Simulation summary

crystal	symmetry	system	method	remark	result	experiment
Bi₂Cu₂O₅	Pna2₁, orthorhombic	-	r2SCAN+rVV10	-	E_f -1.03 eV/atom	-
In₄As₂Se₃	C2, monoclinic	-	r2SCAN+rVV10	-	E_f -0.50 eV/atom	-
Nb₂Fe₃Zn	P6₃/mmc, hexagonal	-	DFT (r2SCAN)	-	net spin moment 0.00 μB per atom	-
LiMg3BiTe2	Pmn21	-	r2SCAN+rVV10	-	E_f -0.79 eV/atom	-
LiCoPd₂	P6̄m2, hexagonal	-	DFT (r2SCAN)	-	computed bandgap 0.00 eV	-
MnO	Pca2₁, orthorhombic	-	r2SCAN+U	-	shear elastic modulus 23 GPa; Young modulus 63 GPa	MnO (cubic, Fm-3m): Young's modulus 173 GPa (polycrystal, 293 K, isotropic average from single-crystal data); MnO (rock salt, Fm-3m): shear modulus 68.49 GPa (296 K, Hill average of single-crystal constants, pulse ultrasonics)
antiperovskite Ca₃SnO	-	-	DFT (r2SCAN)	-	volume 22.4 Å3/atom	volume 22.59 Å³/atom (diffraction)
LiAlTe₂(120) surface	Pna2₁, orthorhombic	-	DFT (r2SCAN)	-	surface energy per unit area 0.37 J/m²	-
Mg₃MoN₄	P1̄, triclinic	-	DFT (r2SCAN)	-	bulk modulus K 146 GPa	-
SrPtAl	P-6m2	-	DFT (r2SCAN)	-	net spin moment 0.00 μB per atom	-
α-Sr₂VO₄	I4/mmm, tetragonal	-	hybrid DFT (HSE06)	-	volume 13.2 Å3/atom	volume 13.22 Å³/atom (diffraction)
(H₃O)Mn(HSO₄)(O₂)(SO₄)·4H₂O	P1̄, triclinic	-	r2SCAN+U+rVV10	-	computed bandgap 1.40 eV	-
Rb₃LiGe₂Si₂(101) surface	Pnma, orthorhombic	-	DFT (r2SCAN)	may be polar	surface energy per unit area 0.31 J/m²	-
FeCoNi₂B₂	Fmm2, orthorhombic	double counting: fixed, bands: r2scan, kelvin: 600	r2SCAN+DMFT at 600 K with a fixed double counting, paramagnetic	-	DMFT bandgap Eg in the PM phase 0.0 eV; largest long-lived local moment along one axis in paramagnetic DMFT 1.05 μB; largest instantaneous local magnetic moment along one axis from DMFT 2.00 μB	-
ZnV2OTe2	I-4m2	-	r2SCAN+rVV10	-	E_f -0.96 eV/atom	-
TaPtTe₃	P2₁/m, monoclinic	-	r2SCAN+rVV10	-	theoretical density 9.47 g/cm³; formation energy with respect to competing phases 82 meV atom⁻¹; cohesive energy of the solid 4.78 eV/atom; total density of states (TDOS) at EF 0.53 per eV per atom	-
PdIn₂Se₄	R3̄m, rhombohedral	-	r2SCAN+rVV10	-	net spin moment 0.00 μB per atom	-
BaFe₂TiO₆	C2/c, monoclinic	-	r2SCAN+U	-	volume 13.5 Å3/atom	-
Zr2P4O11F6	P21/m	(101) surface	r2SCAN+rVV10	-	surface energy per unit area 0.15 J/m²	-
Ag₂VO(P₂O₇)	P2₁/c, monoclinic	-	r2SCAN+U	-	volume 12.6 Å3/atom	volume 12.59 Å³/atom (diffraction)
Fe₄Co₈Al₃P	Pm3̄m, cubic	-	DFT (r2SCAN)	-	largest local moment 3.06 μB; magnetisation μ0M 1.43 T; spin polarization ratio at the Fermi energy (absolute value) 100 %; energy by which FM order is favored over the best competing order 132 meV per magnetic atom	-
ScTi₃Co₃Pd₉	R3̄m, rhombohedral	double counting: fixed, bands: pbesol, kelvin: 600	PBEsol+DMFT at 600 K with a fixed double counting	-	magnetic-ion character at the poorer band edge in DMFT, set to 0 if gapless or if a wide band determines the gap 0.00 %	-
Hf₂Zr₂Mo₃Mn₅	R3̄m, rhombohedral	-	DFT (r2SCAN)	-	bulk modulus K 121 GPa	-
LiCuO₂	I4₁/a, tetragonal	-	r2SCAN+U	-	volume 9.1 Å3/atom	-
Th2Fe3Pd15	P4/mmm	-	DFT (r2SCAN)	-	bulk modulus K 166 GPa	-
Cu₅AuSn₂(100) surface	Pmm2, orthorhombic	-	DFT (r2SCAN)	-	workfunction 4.60 eV	-
ZrTiMn₂Ge₂	Amm2, orthorhombic	-	DFT (r2SCAN)	-	bulk modulus K 111 GPa	-
WO2	P63/mmc	-	r2SCAN+rVV10	-	net spin moment 0.00 μB per atom	-
KBa₂BiFe₄O₁₀	P6₃mc, hexagonal	-	DFT (r2SCAN)	-	computed bandgap 2.07 eV	-
HfCrSn₂	I4/mmm, tetragonal	-	DFT (r2SCAN)	-	theoretical density 9.28 g/cm³; formation energy with respect to competing phases 104 meV atom⁻¹; cohesive energy of the solid 4.19 eV/atom; total density of states (TDOS) at EF 0.49 per eV per atom	-
K2TlGaO4	I-4	(100) surface	DFT (r2SCAN)	-	valence band maximum below the vacuum level 5.33 eV	-
VCo₈Al₇	Pm3̄m, cubic	-	DFT (r2SCAN)	-	volume 11.5 Å3/atom	-